Computed values

Within PBEsol, MgScNO in Pbcm is found to have a lowest zone-center optical phonon frequency (negative if imaginary) of 115.6 1/cm. Experiment gives unstrained Fe0.75Pt0.25 (Pm-3m) a saturation moment per atom of 2.15 μB. Within LDA (VWN), PtFe3 in P2/m, No. 10 (lattice fixed to that of Fe3Ni) is found to have a net magnetic moment μ of 1.79 Bohr magnetons per atom. Within PBEsol, GaV4C2As in P-6m2, No. 187 is found to have a lowest zone-center optical phonon frequency (negative if imaginary) of 109.1 1/cm. SnNa2Cl4 in Cmmm, No. 65 (lattice fixed to that of Na2SnBr4) was studied in PBEsol, where its directionally averaged hole effective mass (harmonic mean) equals 2.555 m0, its isotropic shear modulus μ (Hill approximation) equals 5.38 GPa, its Hill-averaged Young's modulus equals 13.06 GPa, its Hill-averaged Poisson ratio equals 0.213 and its longitudinal acoustic velocity (polycrystalline average) equals 2.489 km/s. Within rSCAN, RhSi2 in Fm-3m is found to have a V/N of 15.1 Å³ per atom. ScY3O6 in R-3, No. 148 (at a pressure of 8 GPa) was studied in DD-RSH-CAM, where its calculated lowest direct band-gap energy E_dir equals 7.734 eV. Within PBEsol, Ir4Fe3 in I4/mmm, No. 139 is found to have a near-EF spin polarization of -7.99 % and a largest local spin magnetic moment μ_spin of 2.221 Bohr magnetons. In experiments on unstrained CdSiAs2 (chalcopyrite, I-42d), a = 5.884, c = 10.882 Å (298 K) and the density is 5.117 g/cm³ (X-ray). chalcopyrite cadmium silicon arsenide ([001] axis strained uniaxially by +2%) was studied in HSE06, where its lattice constant a equals 5.873 Å, its lattice parameter c equals 11.17 Å, its density equals 5.006 g/cc, its mean nearest-neighbour (NN) spacing equals 2.439 Å, its minimum distance from As to its nearest neighbors equals 2.369 Å and its maximum first-shell As–neighbour separation r_max equals 2.650 Å. Within BEEF-vdW, CuFe2Zr3 in Cmmm, No. 65 (+2% biaxial strain parallel to (001), zero out-of-plane strain) is found to have a calculated band-gap energy of 0.00 eV. WZnSe4 in P2/c, No. 13 was studied in PBEsol, where its enthalpy of formation equals -0.19 eV atom⁻¹. Al4CuYGe2 in R-3m, No. 166 was studied in r2SCAN, where its elastic modulus C33 equals 171.8 GPa, its elastic modulus C44 equals 63.15 GPa, its Hill-averaged Poisson ratio equals 0.217, its longitudinal acoustic velocity (polycrystalline average) equals 6.220 km/s, its transverse elastic wave velocity in the polycrystal equals 3.739 km/s and its elastic-constant Debye temperature TD equals 463.4 K. Within mBEEF, ZnMn2C in R-3m, No. 166 (remark: doubtful: it includes the strain energy of another functional's geometry) is found to have an enthalpy of formation of -0.02 eV atom⁻¹. Within r2SCAN, Cu2PtMn in P4/mmm, No. 123 (at a pressure of 10 GPa) is found to have a net magnetic moment μ of 1.16 Bohr magnetons per atom. SnFeMn in Pnma, No. 62 (-2.4% (001) biaxial strain) was studied in MACE-MPA-0 (machine-learned potential), where its strain-induced change in total energy equals 11.57 meV per atom and its mean biaxial stress (tension positive) equals -3.584 GPa. Ag2CaO4 in I4_1/a, No. 88 was studied in PBEsol, where its V/N equals 12.5 Å³ per atom. InRh2Mn in P4/mmm, No. 123 was studied in rMS-RPBEl, where its net magnetic moment μ equals 1.14 Bohr magnetons per atom.